Zn2Cd2S2SeTe [C2], 1 + 1 superlattice by SevenNet-0 (machine-learned potential) -> atomic volume 26.1 Å³ per atom
monoclinic VIr<sub>2</sub> [C2/m] by PET-OMAD-S (machine-learned potential) -> atomic volume 13.6 Å³ per atom
tetragonal Y<sub>3</sub>Ru<sub>2</sub>Cd [P4/mmm] by PET-OMAD-S (machine-learned potential) -> atomic volume 20.9 Å³ per atom
tetragonal CaLaTeSe [P4/mmm], 1/1 superlattice by PET-OMAD-S (machine-learned potential) -> atomic volume 29.5 Å³ per atom
rhombohedral TaSeS [R-3m], 2/2 superlattice by rev-vdW-DF2 -> atomic volume 20.9 Å³ per atom
orthorhombic TaCoPtAl [Pmma] by EAM (force field) -> atomic volume 14.9 Å³ per atom
β-Cr<sub>2</sub>N by PBEsol -> atomic volume 9.3 Å³ per atom [experimental value: volume = 9.97 Å³/atom (diffraction)]
rhombohedral NbSeS [R3m], 2/2 superlattice by r2SCAN+D3(BJ) -> atomic volume 20.7 Å³ per atom
monoclinic NaLiTiCrSe<sub>4</sub> [P2], 2/2 superlattice by PBEsol -> atomic volume 19.4 Å³ per atom
trigonal ordered Mo<sub>0.5</sub>W<sub>0.5</sub>Al<sub>5</sub> [P321], 2/2 superlattice by rSCAN -> atomic volume 15.1 Å³ per atom
cubic ordered CaSi<sub>0.5</sub>Ge<sub>0.5</sub>O<sub>3</sub> [Fm-3m], 1/1 superlattice by PBEsol -> atomic volume 9.8 Å³ per atom
monoclinic IrPtSi<sub>2</sub> [P2<sub>1</sub>/c], 2/2 superlattice by r2SCAN -> atomic volume 14.6 Å³ per atom